First-principles data

KCl | HSEsol | Debye temperature θD: 240 K [measured: Debye temperature = 235 K (calorimetric, limit T to 0 K)]
Sr2CaWO6 (space group P21/c) | RPBE | ΔHf: -2.63 eV/atom
V5Ge3 (space group I4/mcm), on the r2SCAN structure | RPA | ΔHf: -0.39 eV/atom [measured: formation enthalpy = -331.8 kJ/mol (tetragonal, 298 K)]
CsDyCdSe3 (space group Cmcm) | vdW-DF3-opt2 | ΔHf: -1.39 eV/atom
rock-salt ZrN | r2SCAN0 | bulk modulus: 282 GPa [measured: bulk modulus = 216 GPa (single crystal, from measured single-crystal elastic constants)]
Sr2ZnSn2OS6 (space group P-421m) | B3LYP | volume: 26.2 Å3/atom
Ba(N3)2 (space group P21/m) | B3LYP | ΔHf: -0.07 eV/atom [measured: formation enthalpy = -5.3 kcal/mol, or -0.0328 eV/atom]
α-Na2B4O7 | HSEsol | calculated minimum direct energy gap: 6.47 eV
GdAgGe (space group P-62m) | r2SCAN+rVV10 | ΔHf: -0.69 eV/atom
Eu (space group Im-3m) | optB86b-vdW | G_iso: 9.63 GPa | orientation-averaged Young's modulus: 24.2 GPa | Poisson coefficient ν in the isotropic approximation: 0.258 | elastic modulus C11: 20.8 GPa | elastic modulus C12: 14.6 GPa | elastic modulus C13: 14.6 GPa [measured: Eu (bcc, Im-3m): shear modulus = 7.9 GPa (300 K), Young's modulus = 18.2 GPa, Poisson's ratio = 0.152]
cubic Fe3O4 | BLYP | volume: 10.9 Å3/atom [measured: volume = 10.50 Å³/atom (diffraction)]
X2 phase Y2SiO5, structure from r2SCAN relaxation | r2SCAN with independent particles and HSE06's gap, where absorption reaches 1 per μm | calculated Eg,opt: 6.68 eV [measured: optical gap = 6.69 eV (8 K)]